Simulation summary

| compound | space group | system | method | remark | result | measured |
|---|---|---|---|---|---|---|
| Nb6CoRh | Pm-3 | - | MS0 | - | calculated VBM–CBM gap 0.0 eV | - |
| Zn₂Cd₃S₂Te₃ | R3m | (112̄0) slab, thickness t = 8.5 Å | r²SCAN+D3(BJ)+SOC | doubtful: it includes the strain energy of another functional's geometry | surface energy 0.3 J/m2 | - |
| W2MoVO8 | Cmmm | - | r²SCAN | - | volume 11 Å³ per atom | - |
| AlFeGe | P4/nmm | (0 0 1) slab, thickness t = 5.5 Å | HSE | - | calculated VBM–CBM gap 0.0 eV | - |
| Th2S3-type Ti2O3 | Pnma | Hf substituting for Ti (site 2 of 2), 6.25% Hf | evGW0@r²SCAN | doubtful | calculated max. energy gap near EF 0.687 eV; calculated electronic gap between occupied and empty levels 0.687 eV | undoped Ti2O3 (corundum, R-3c): band gap = 0.1 eV (earlier experiment) |
| GaAlZnSe₂S₂ | P222 | - | SevenNet-l3i5 (machine-learned potential) | - | Debye temperature ΘD from the average sound velocity 293.2 K | - |
| Gd₂S₃ | Pnma | - | r²SCANh | - | calculated max. energy gap near EF 1.232 eV; calculated electronic gap between occupied and empty levels 1.232 eV; largest atomic spin magnetic moment 7.019 μ_B | Gd2S3 (phase not stated): band gap = 2.55 eV |
| CaLa2ZrO6 | R-3 | - | r²SCAN+D3(BJ)-ATM | - | hole effective mass (harmonic mean over directions) 1.925 m0 | - |
| GeSiO4 | Cm | B substituting for Ge, 25% B | LDA | - | cell spin magnetic moment 1 μ_B; largest atomic spin magnetic moment 0.252 μ_B | - |
| La3MnFeSb3O14 | R-3m | - | SevenNet-0 (machine-learned potential) | - | isotropic shear modulus μ (Hill approximation) 67.30 GPa; Hill-averaged Young's modulus 174.7 GPa; C11 226.8 GPa; C12 93.08 GPa; C13 103.9 GPa; C33 244.4 GPa | - |
| LaBaTe₂ | R3̄m | - | GGA-PBEsol | - | N(E) within ~0.2 eV of EF 0.503 states/eV per atom; Fermi velocity averaged over the Fermi surface 5.051 10⁵ m/s; isotropic shear modulus μ (Hill approximation) 23.28 GPa; Hill-averaged Young's modulus 59.61 GPa; C11 74.53 GPa; C12 22.46 GPa | - |
| BiSr₈Sb₂AsBr₄ | Pm | - | HSE | - | average bond length from As to its 6 closest atoms 3.109 Å; average bond length from Bi to its 6 closest atoms 3.260 Å | - |
| Pd₃MgP | P2₁/m | (0 1 0) slab, thickness t = 7.8 Å | SOGGA | - | work function φ 4.5 eV | - |
| Nb₂O₃ | R3̄ | (101̄1) slab, thickness t = 12.5 Å | r²SCAN+D3(BJ)-ATM | - | conduction band minimum below the vacuum level 4.0 eV | - |
| Sn₇Ge₃Si₄ | P1 | neutral Ge-site vacancy (VGe) (site 1 of 3), 42-atom simulation cell, with respect to the elemental phases | AM05 | doubtful: it includes the strain energy of another functional's geometry | E_form 1.8 eV | - |
| Ca2Pd6Ga | C2/m | (001) surface, 11.7 Å film | MS-PBEl | - | N(E) within ~0.2 eV of EF 0.374 states/eV per atom | - |